Calculated properties

| crystal | space group | case | experimental value | method | remark | result |
|---|---|---|---|---|---|---|
| face-centered cubic gold | - | - | volume = 16.88 Å³/atom (293 K, diffraction) | PBEsol | - | volume per atom 17 Å3/atom |
| CrTaC$_{2}$ | P4/mmm, no. 123 | - | - | revPBE | - | formation energy per atom -0.2 eV atom⁻¹ |
| body-centered cubic silver | - | - | Ag (Fm-3m): volume = 17.05 Å³/atom (293 K, diffraction) | PET-OMat-S (machine-learned potential) | - | volume per atom 18 Å3/atom |
| MnCdTe$_{2}$ | R3m, no. 160 | external pressure of 2 GPa | - | PET-OMat-S (machine-learned potential) | not the ground state | volume per atom 32 Å3/atom |
| ZrTa$_{3}$C$_{4}$ | R-3m, no. 166 | - | - | r2SCAN | - | volume per atom 12 Å3/atom |
| GdAuIn$_{4}$ | Cmcm, no. 63 | - | - | PBE+U | - | formation energy per atom -0.3 eV atom⁻¹ |
| ZrSe2 | - | sheet, +6% uniaxial strain in its plane, at right angles to a shortest lattice vector, other dimensions held | - | PBEsol | - | nearest-neighbor distance averaged over all atoms 2.684 Å; height difference Δz between the highest and lowest atoms 3.054 Å; minimum first-shell distance around Zr 2.684 Å; longest Zr–neighbour distance in the first coordination sphere 2.731 Å |
| GeSi$_{3}$ | R3m, no. 160 | under biaxial strain of +3% in the (0001) plane | - | PBEsol | - | volume per atom 22 Å3/atom |
| SbVSe$_{4}$ | P6$_{3}$/mmc, no. 194 | - | - | PBE+D3(BJ) | - | cell parameter a 3.536 Å; cell length c 24.41 Å; density 6.141 g/cm3; nearest-neighbor distance averaged over all atoms 2.654 Å |
| Pb$_{4}$C$_{3}$Ge | Amm2, no. 38 | under biaxial strain of -2% in the (010) plane | - | PET-MAD-S 1.6 (machine-learned potential) | - | volume per atom 22 Å3/atom |
| CsCl-type LuAu | - | under biaxial strain of +3% in the (001) plane | unstrained LuAu (Pm-3m): volume = 21.35 Å³/atom (diffraction) | WC | - | volume per atom 22 Å3/atom |
| WS2 | - | sheet, +4.5% uniaxial strain along a shortest lattice vector | - | PBE0@PBE | - | electron affinity 3.7 eV |
| MgPbSSe | R3m, no. 160 | - | - | r2SCAN | doubtful: it includes the strain energy of another functional's geometry | formation energy per atom -1.1 eV atom⁻¹ |
| ReMoO$_{6}$ | P4/mmm, no. 123 | external pressure of 2.5 GPa | - | r2SCAN | - | theoretical band gap 0.0 eV |
| ScFe$_{6}$Ge$_{6}$ | P6/mmm, no. 191 | spin-unpolarized | - | PBEsol | doubtful: it includes the strain energy of another functional's geometry | total energy with respect to the ferromagnetically initialised solution 144.4 meV per Fe atom |
| TiSiS2 | Pmm2 | - | - | PBE+D3(BJ) | - | lowest ω$_{opt}$(Γ) (< 0 if imaginary) 126.5 cm⁻¹ |
| Sc2Pt8AlSb | R3m | at 3 GPa | - | PBEsol | - | cell parameter a 5.229 Å; cell length c 25.82 Å; density 14.67 g/cm3; nearest-neighbor distance averaged over all atoms 2.691 Å; mean distance d$_{avg}$ of the 16 nearest atoms from the Al site 3.092 Å |
| SrCo$_{2}$As$_{2}$ | I4/mmm, no. 139 | - | a = 3.935, c = 11.83 Å | PBE | - | density 6.419 g/cm3; nearest-neighbor distance averaged over all atoms 2.520 Å; cell parameter a 3.979 Å; cell length c 11.61 Å; mean distance d$_{avg}$ of the 4 nearest atoms from the Co site 2.329 Å |
| ScAlN2 | R-3m | - | - | rev-vdW-DF2 | - | theoretical E$_{g}$^dir 2.580 eV |
| Al$_{2}$GaSbAs$_{2}$ | Immm, no. 71 | external pressure of 2 GPa | - | r2SCAN | - | volume per atom 20 Å3/atom |
| SrTiN2 | P4/nmm | at 20 GPa | SrTiN2 (P4/nmm) at ambient pressure: a = 3.882, c = 7.701 Å (powder, diffraction) | PBEsol | - | cell parameter a 3.732 Å; cell length c 7.256 Å; density 5.373 g/cm3; nearest-neighbor distance averaged over all atoms 1.988 Å; minimum first-shell distance around N 1.787 Å; longest N–neighbour distance in the first coordination sphere 1.972 Å |
| MoSSe | - | 2D form, +4.8% in-plane biaxial strain | - | PBEsol | - | E$_{vac}$ − E$_{VBM}$ 5.5 eV |
| K$_{2}$ClBr | R-3m, no. 166 | under biaxial strain of -0.5% in the (0001) plane | - | r2SCAN | - | cell parameter a 4.534 Å; cell length c 22.48 Å; density 2.409 g/cm3; nearest-neighbor distance averaged over all atoms 3.194 Å; minimum first-shell distance around K 3.167 Å; longest K–neighbour distance in the first coordination sphere 3.272 Å |
| yttrium orthoaluminate | Imma, no. 74 | +1.5% strain applied along the [001] axis | - | HSE06@PBE | - | theoretical E$_{g}$^dir 6.168 eV |